First-principles data

When KTaO$_{3}$ (Pm$\bar{3}$m) is calculated with HSE06 hybrid DFT, the calculated bandgap is 3.52 eV. Experimentally, it has a band gap of 3.55 eV (295 K, spectroscopic ellipsometry).
We ran r2SCAN meta-GGA on Ge$_{3}$Sn$_{3}$Se$_{2}$Te$_{4}$ (C2/m) and found that its average volume per atom is 28.5 Å³ per atom.
We ran HSE06 hybrid DFT on InAl3N4 (Amm2) (+3% biaxial strain in the (001) plane) and found that its calculated bandgap is 3.14 eV.
We ran HSE06 hybrid DFT on PdAl$_{2}$ (Fm$\bar{3}$m) and found that its calculated bandgap is 0.00 eV.